Computed values

PBE+D3(BJ) run on Ga2SeS [R3m] finished: effective mass of electrons = 0.15 m_0
AM05 run on Mg3CdO4 (magnesium cadmium oxide) [Pm-3m, #221], -1% biaxial strain in the (111) plane finished: volume = 10.5 Å3/atom
GFN1-xTB (tight binding) run on PbSi7C8 [R3m, #160], +1% biaxial strain in the (0001) plane finished: calculated energy band gap = 1.53 eV
PBE+U run on weberite CrNiNa2F7 finished: lattice parameter along the a axis = 7.285 angstrom, unit-cell edge length b = 10.40 angstrom, c-axis lattice parameter = 7.530 angstrom [measured: a = 7.183, b = 10.224, c = 7.414 Å (diffraction, on the paper's own axes)]
PBEsol run on GaAl2P2As [Imm2] finished: calculated energy band gap = 1.32 eV
PBEsol run on LaCrGe3 (lanthanum chromium germanide) [P63/mmc, #194], -3% biaxial strain in the (0001) plane finished: volume = 17.6 Å3/atom [measured: unstrained LaCrGe3 (P63/mmc): volume 19.20 Å³/atom (295 K, diffraction)]
PBEsol run on NbW2Mo2 [Fmmm], -1% biaxial strain in the (100) plane finished: volume = 15.7 Å3/atom
MACE-MPA-0 (machine-learned potential) run on PbTiO3 (lead titanium oxide) [R3m, #160] finished: ΔH_f = -2.46 eV atom⁻¹ [measured: PbTiO3 (macedonite, P4mm): formation enthalpy -1198.7 kJ/mol (298.15 K)]
PBEsol run on intermetallic Zr2Ir [I4/mcm, #140], +1% biaxial strain in the (001) plane finished: D(E) averaged from about 0.2 eV below to about 0.2 eV above E_F = 1.230 states/eV per atom, strain energy E_s = 3.627 meV atom⁻¹, mean in-plane stress σ_∥ (positive = tensile) = 2.888 GPa
HSE06@PBE run on BaPbAl4Te8 (barium lead aluminum telluride) [P422, #89] finished: calculated energy band gap = 2.11 eV
LDA run on Al5BP6 [Cm], on the lattice of Ga5BP6 finished: calculated E_g^dir = 1.362 eV
PW91 run on VTi3C2N2 [Cm, #8] finished: D(E) averaged from about 0.2 eV below to about 0.2 eV above E_F = 0.438 states/eV per atom